Computed values

compound	space group	case	functional	remark	result	observed
double perovskite AgTlCs2Cl6	-	-	DFT-HSE06	-	calculated band gap 0.7 eV	band gap = 2.0 eV
Pb2LiF5	#88	-	DFT-r2SCAN	-	energy of formation -2.6 eV per atom	-
ZnSrPF	#129	-	DFT-HSE06	-	calculated band gap 1.7 eV	-
SrB2O4	#15	-	r2SCAN+rVV10	-	energy of formation -2.9 eV per atom	-
FeRb2I4	#11	-	r2SCAN+rVV10	-	net moment 0.0 μB per atom	-
Mn2CoTeO6	#146	-	r2SCAN+U	-	energy of formation -1.6 eV per atom	-
Fe4BaO7	#163	-	r2SCAN linear response, Monte Carlo	-	Néel temperature by linear response 976 K	Fe4BaO7 (phase not stated): Néel temperature = 945 K (Mossbauer spectroscopy)
PdNa2Ge	#194	-	DFT-r2SCAN	-	volume 22 Å³ per atom	-
Ga2OsSc	#221	-	DFT-r2SCAN	-	volume 16 Å³ per atom	-
WO3	#72	-	r2SCAN+rVV10	-	volume 13 Å³ per atom	WO3 (P21/c): volume = 13.24 Å³/atom (diffraction)
ZnCuHfSc	#129	-	DFT-r2SCAN	-	energy of formation -0.2 eV per atom	-
Ga3Ir5Nb5As2	#119	-	DFT-r2SCAN	-	density 11.00 g/cm³; energy above competing phases 34 meV/atom; cohesive energy 6.13 eV/atom; states at Fermi level 0.63 per eV per atom	-
CrHgPb2O6	#2	-	DFT-PBE	-	energy of formation -1.3 eV per atom	-
Mn4KAsSe3	#38	transition: Néel	r2SCAN+rVV10 fit to orders	-	Curie-Weiss temperature by the fit to orders -2657 K; magnon bandwidth by the fit to orders 180 meV; magnon speed by the fit to orders 51.0 km/s	-
Rh2RbTe2	#139	-	r2SCAN+rVV10	the magnetic order is undecided	largest atomic moment 0.34 μB; magnetisation 0.07 T; size of the spin polarisation at Fermi level 22 %; lead of parallel spins over the best other order 0.1 meV per magnetic atom	-
AuO	#14	-	DFT-r2SCAN	-	density 11.99 g/cm³; energy above competing phases 11 meV/atom; cohesive energy 3.24 eV/atom	-
BeReWC2	#166	-	DFT-r2SCAN	-	volume 10 Å³ per atom	-
Co3Al3Cr2O12	P21	-	r2SCAN+U	-	energy of formation -2.3 eV per atom	-
AuCa2N	#63	-	DFT-PBE	-	volume 20 Å³ per atom	volume = 19.89 Å³/atom (diffraction)
ThCaF6	#187	-	DFT-r2SCAN	-	energy of formation -4.3 eV per atom	-
ordered K0.5Na0.5MnO2	#6	-	r2SCAN+U+rVV10	-	largest atomic moment 3.32 μB; magnetisation 0.00 T; lead of parallel spins over the best other order -58 meV per magnetic atom	-
Hg2K	#69	-	DFT-r2SCAN	-	energy of formation -0.3 eV per atom	Hg2K (orthorhombic, Imma): formation enthalpy = -18.5 kcal/mol (298 K)
Hf4TaAu5	P4/n	-	DFT-PBE	-	density 16.21 g/cm³; cohesive energy 5.37 eV/atom; states at Fermi level 0.47 per eV per atom	-
CsRb2TaS4	P213	-	DFT-HSE06	-	calculated least direct gap 3.97 eV; calculated band gap with spin-orbit coupling 3.92 eV; density 3.67 g/cm³; energy above competing phases 14 meV/atom	-
Hf3Ca2O8	#166	-	DFT-HSE06	-	energy of formation -3.4 eV per atom	-
Zn2MgN2	#164	-	AFQMC on cohesion (with the RPA's size correction)	-	cohesive energy by AFQMC 3.16 eV per atom; share of the cohesive energy that comes from correlation 58 %	-
RuAlSr2O6	#139	-	DFT-r2SCAN	-	density 5.81 g/cm³; cohesive energy 5.66 eV/atom	-
B33 PdZr	-	-	DFT-r2SCAN	-	volume 19 Å³ per atom	-
Ta2CeCsO7	#123	-	DFT-r2SCAN	-	net moment 0.1 μB per atom	-
NiRbF4	#123	-	r2SCAN+U	-	density 4.17 g/cm³; energy above competing phases 68 meV/atom	-
Mg3Y5	#123	-	DFT-PBE	-	volume 29 Å³ per atom	-
HfSeS	#160	-	DFT-r2SCAN	-	density 6.25 g/cm³; energy above competing phases 5 meV/atom; cohesive energy 5.62 eV/atom	-